First-principles data

We ran r2SCAN on I₂PPbSc in P6̄m2, no. 187 (remark: doubtful: it includes the strain energy of another functional's geometry) and found that its formation energy is -0.70 eV per atom. We ran LDA on D022 Al₃Ta (+1% [001] uniaxial strain) and found that its volume is 15.4 Å³ per atom. In experiments on unstrained Al3Ta (I4/mmm), the volume is 15.75 Å³/atom (293 K, diffraction). When KLaO₆Ti₂ in Pmm2, no. 25 (+2.4% [001] uniaxial strain) is calculated with PET-OMAD-S (machine-learned potential), the volume is 12.2 Å³ per atom. We ran PBEsol on O₆Si₂Ti in C2, no. 5 (under biaxial strain of +0.5% in the (100) plane) (remark: without LO-TO splitting) and found that its highest zone-center phonon is 1097 cm⁻¹. We ran PBEsol on Na3Ag3O2I2 in P-4m2 and found that its bulk modulus is 46 GPa. When CoMnP in P-62m (-0.75% uniaxial strain along [1-100]) is calculated with PBEsol, the calculated band gap is 0.00 eV. We ran PBE on LuNbO₈ScTa in P2, no. 3 (under biaxial strain of +1.5% in the (010) plane) and found that its hole mass (harmonic mean over directions) is 2.277 m_e, its energy relative to the unstrained cell is 5.187 meV/atom and its mean in-plane stress, positive in tension is 4.568 GPa. We ran PBEsol on rock-salt CsF in Fm-3m (at 4 GPa) and found that its volume is 23.6 Å³ per atom. Measurements on CsF (Fm-3m) at ambient pressure find a volume of 27.11 Å³/atom (diffraction). We ran MACE-MPA-0 (machine-learned potential) on Fe₃Ni₃Pt₂ in P4mm, no. 99 (under uniaxial strain of -4.5% in the [110] direction, other dimensions fixed) and found that its energy relative to the unstrained cell is 31.40 meV/atom and its uniaxial stress, positive in tension is -19.18 GPa. We ran LDA on simple cubic Ge in Pm3̄m, no. 221 and found that its elastic constant C44 is 11.16 GPa, its Poisson's ratio (Hill average) is 0.353, its longitudinal speed of sound in a polycrystal is 4.212 km/s, its transverse speed of sound in a polycrystal is 2.007 km/s and its elastic Debye temperature is 251.7 K. Experimentally, Ge (Fd-3m) has a Poisson's ratio of 0.207 (isotropic average of measured elastic constants), a longitudinal speed of sound of 5.41 km/s and a transverse speed of sound of 3.18 km/s (298 K, quasi-isotropic). Experimentally, Ge (diamond, Fd-3m) has a Debye temperature of 374 K (300 K). We ran r2SCAN+rVV10 on MoReS2Se2 in P-6m2 and found that its magnetic moment is 0.13 μB per atom. When O₃PbZr in Amm2, no. 38 (P = 1.5 GPa) is calculated with PET-OMat-S (machine-learned potential), the lowest optical phonon at the zone centre (negative if imaginary) is -66.42 cm⁻¹. We ran PBE+D3 on In3GaP4 in P-43m and found that its hole mass (harmonic mean over directions) is 0.153 m_e. We ran PET-OMat-S+D3(BJ) (machine-learned potential) on BaO₂S₂SrZn₂ in Amm2, no. 38 (under biaxial strain of -2.25% in the (001) plane) and found that its volume is 18.0 Å³ per atom. When AsGa₂In₂N₃ in Pm, no. 6 (+0.75% [100] uniaxial strain) is calculated with PBE, the lattice constant a is 5.908 Å, the lattice constant b is 3.572 Å, the lattice constant c is 6.283 Å, the density is 6.088 g/cm³, the mean distance to the nearest neighbour is 2.083 Å and the shortest distance from N to its first shell of neighbours is 1.959 Å. When NiRu₃ in P6̄m2, no. 187 is calculated with PET-OMat-S (machine-learned potential), the elastic constant C44 is 113.8 GPa, the Poisson's ratio (Hill average) is 0.277, the longitudinal speed of sound in a polycrystal is 6.252 km/s, the transverse speed of sound in a polycrystal is 3.470 km/s and the elastic Debye temperature is 487.2 K.